DFT results

Al$_{2}$ZnCr (space group I-4m2, no. 119) | optPBE-vdW | density of states within about 0.2 eV of the Fermi level: 0.263 states/eV per atom | mean Fermi velocity: 1.640 10⁵ m/s
Al$_{5}$As$_{2}$P$_{3}$ (space group R3m, no. 160) | LAK (remark: doubtful: it includes the strain energy of another functional's geometry) | formation energy: -0.7 eV/atom
Al$_{4}$GaP$_{5}$ (space group R3m, no. 160) | DFT (r2SCAN) (remark: without LO-TO splitting) | highest zone-center phonon frequency: 481 cm-1
InCuNi$_{2}$ (space group Pmmm, no. 47) | MS-B86bl | volume: 13 Å³/atom
Ni$_{3}$V$_{2}$ (space group I4/mmm, no. 139) | DFT (PBEsol) | volume: 11 Å³/atom
TiPbSc$_{2}$O$_{6}$ (space group R3, no. 146), ε$_{biax}$ = +3.6% in the (0001) plane, all other strains zero | r2SCAN+rVV10 | calculated smallest direct gap: 2.953 eV
Zn5NiO6 (space group C2/m), +3% shear strain between [100] and [010] | DFT (PBEsol) | net magnetic moment: 0.2 μB/atom
InBiBa$_{2}$S$_{5}$ (space group Cmc2$_{1}$, no. 36) | DFT (PBEsol) | calculated band gap: 1.4 eV; vs observed: band gap = 1.55 eV
SnGe$_{2}$S$_{6}$ (space group C2/c, no. 15) | DFT (r2SCAN) | mean electron effective mass: 0.49 m_e
D03 GaFe$_{3}$ | DFT (PBEsol) | volume: 11 Å³/atom; vs observed: GaFe3 (Pm-3m): volume = 12.67 Å³/atom (diffraction)
Sr2NaO2Br (space group R-3m) | SevenNet-l3i5 (machine-learned potential) | lowest optical phonon at the zone centre (negative if imaginary): 37.34 cm⁻¹
Y2Si3 (space group Imm2) | hybrid DFT (HSE06) | calculated band gap: 0.0 eV